Calculated properties

Crystal  Symmetry  Method  E_f [eV per atom]  experiment
TiAu2  I4/mmm  HSE06, corrected for spin-orbit coupling  -0.49  -
D022 TaPd3  I4/mmm  PBE0  -0.61  formation enthalpy = -0.3742 eV/atom (direct synthesis calorimetry at 1473 K)
Ruddlesden-Popper Ba3Zr2S7  P42/mnm  revTPSS  -2.00  -
orthorhombic gadolinium scandate  -  r²SCAN+D4  -3.87  -
Zr5Sn3  P63/mcm  PBE  -0.57  formation enthalpy = -569.6 kJ/mol, or -0.7379 eV/atom (direct synthesis calorimetry)
CaB3O3(OH)5·4H2O  P21/c  BEEF-vdW  -1.50  -
calcium iodide (CaI2)  P-3m1  rVV10  -1.64  formation enthalpy = -533.5 kJ/mol (single crystal, 298 K)
hexagonal tantalum diboride  -  revTPSS  -0.74  formation enthalpy = -209.2 kJ/mol (298 K)
rhombohedral bismuth ferrite  -  PBE  -1.21  -
Nd10OSe14  I41/acd  r²SCAN0  -2.48  -
B1 lead selenide  -  BEEF-vdW  -0.59  formation enthalpy = -100.3 kJ/mol, or -0.5198 eV/atom (single crystal, from cell data at 490-600 K, recalculated to 298.15 K, electrochemical cell)
hexagonal niobium disilicide  -  LAK  -0.46  formation enthalpy = -138 kJ/mol (298 K)
perovskite potassium copper fluoride  I4/mcm  B3LYP  -2.41  -
fluorite ceria  -  PBE  -3.43  formation enthalpy = -1089.4 kJ/mol (298 K)
LaVI5O16  P21/c  r2SCAN  -1.03  -
YAu3  Pmmn  r2SCAN  -0.76  -